## In₄Al₂P₃Sb₃ in #156
PBE0 results
calculated smallest direct gap: 0.884 eV

## Hg₃SSeTe in #44
revPBE results
E_f: -0.29 eV per atom

## Ba₂ZrTiO₆ in #123, +3% uniaxial strain along [110]
r2SCAN results
volume: 14.1 Å³ per atom

## B₂NSb in #156
PBEsol results
electronic density of states near the Fermi level (within about 0.2 eV): 0.240 states/eV per atom
average Fermi velocity: 4.446 10⁵ m/s

## wurtzite zinc sulfide, -1.2% biaxial strain in the (0001) plane
MACE-MPA-0 (machine-learned potential) results
E(ε) − E(0): 2.740 meV atom⁻¹
half-trace of the in-plane stress tensor (compression negative): -1.840 GPa

## GeHfO₄ in #65
PBE0 results
calculated E_g: 3.71 eV

## InAlGaN₃ in #8
r²SCAN+D3(BJ) results
remark: doubtful: it includes the strain energy of another functional's geometry
E_f: -0.75 eV per atom

## GaAlPAs in #160
PBEsol results
E_f: -0.41 eV per atom

## FeNiB₂ in #31, +2% biaxial strain in the (001) plane
LDA results
remark: doubtful
electronic density of states near the Fermi level (within about 0.2 eV): 0.296 states/eV per atom

## GaAlN₂ in #156
PBE results
a: 3.172 angstrom
length of lattice vector c: 15.42 angstrom
mass density: 4.624 g/cc
mean distance to the closest neighbouring atom: 1.924 angstrom
shortest Ga–neighbor distance in the first coordination shell: 1.947 angstrom
largest Ga–ligand distance in the first coordination shell: 1.986 angstrom

## MgCoO₂ in #31
PBE+U results
remark: not the ground state
electron effective mass: 0.29 m0

## tungsten ditelluride (WTe₂), ultrathin sheet, +1% biaxial strain in its plane
WC results
lowest optical phonon frequency at Γ (imaginary shown as negative): 119.3 cm^-1

## InAl3N4 in P3m1, at 10 GPa
GLLB-SC results
electron effective mass: 0.36 m0

## Ta₂WTiSi₄ in #25
LDA results
remark: doubtful: it includes the strain energy of another functional's geometry
E_f: -0.33 eV per atom

## Cu₂InGaO₄ in #164
PBEsol results
a: 3.138 angstrom
length of lattice vector c: 11.54 angstrom
mass density: 6.338 g/cc
mean distance to the closest neighbouring atom: 1.899 angstrom

## Mg₂ScTa in #25, +0.8% biaxial strain in the (001) plane
LDA results
electronic density of states near the Fermi level (within about 0.2 eV): 0.871 states/eV per atom
E(ε) − E(0): 0.630 meV atom⁻¹
half-trace of the in-plane stress tensor (compression negative): 0.866 GPa

## ScBSb₂ in #51, on the lattice of AlBSb2
rev-vdW-DF2 results
mean distance to the closest neighbouring atom: 2.256 angstrom
average distance from the Sc site to its 3 nearest neighbors: 2.629 angstrom

## GaBPSb in Pmm2
PBE results
electronic density of states near the Fermi level (within about 0.2 eV): 0.380 states/eV per atom
average Fermi velocity: 7.033 10⁵ m/s

## HfWO₅ in #6, +0.75% biaxial strain in the (100) plane
PBE results
E(ε) − E(0): 0.864 meV atom⁻¹
half-trace of the in-plane stress tensor (compression negative): 1.573 GPa

## Pt₂GeSi in #26, +1.5% uniaxial strain along [010]
LDA results
electronic density of states near the Fermi level (within about 0.4 eV): 0.262 states/eV per atom
E(ε) − E(0): 1.654 meV atom⁻¹
uniaxial stress (+ tensile, − compressive): 2.609 GPa

## TaMo in #65, +1.5% biaxial strain in the (100) plane
PW91 results
electronic density of states near the Fermi level (within about 0.2 eV): 0.740 states/eV per atom
average Fermi velocity: 6.427 10⁵ m/s

## Ge₂OF₂ in #12, -1% biaxial strain in the (001) plane
vdW-DF-cx results
calculated smallest direct gap: 3.235 eV

## HgZn₂SeTe₂ in #44
PET-MAD-S 1.6+D3(BJ) (machine-learned potential) results
volume: 28.2 Å³ per atom

## wurtzite InSb in P63mc
PBE0 results
calculated E_g: 0.86 eV
experiment: InSb (zincblende, F-43m): band gap = 0.17 eV (300 K)

## GeBi₄Te₇ in #164
HSE06@PBE results
calculated smallest direct gap: 0.675 eV
experiment: band gap = 0.17 eV (layered, alternating Bi2Te3 quintuple and GeBi2Te4 septuple layers, PbBi4Te7 type, single crystal, 23 K, ARPES)

## Ba₃ZrHf₂O₉ in #123, -1.5% uniaxial strain along [001]
LDA results
average strain perpendicular to the loading direction: 0.298 %

## SrHfBi₂Sb₄ in #123
r2SCAN results
DOS at the Fermi level: 0.690 states/eV per atom

## SnSi₂Ge₃ in #9, +1.5% biaxial strain in the (001) plane, other dimensions held
r²SCAN+rVV10 results
harmonic mean of the directional hole effective masses: 0.105 m0

## PtPdSe2S2 in P21/c, +0.8% biaxial strain in the (001) plane
PBEsol results
harmonic mean of the directional hole effective masses: 0.678 m0
E(ε) − E(0): 0.897 meV atom⁻¹
half-trace of the in-plane stress tensor (compression negative): 0.931 GPa

## PtNiSi2 in Pmn21, -0.8% biaxial strain in the (100) plane
PBE results
volume: 13.8 Å³ per atom

## MnPtTe₂ in #164
PBE results
net magnetic moment μ: 0.00 Bohr magnetons per atom

## cubic perovskite CsCdF3 in Pm-3m
PW91 results
remark: doubtful
harmonic mean of the directional hole effective masses: 0.950 m0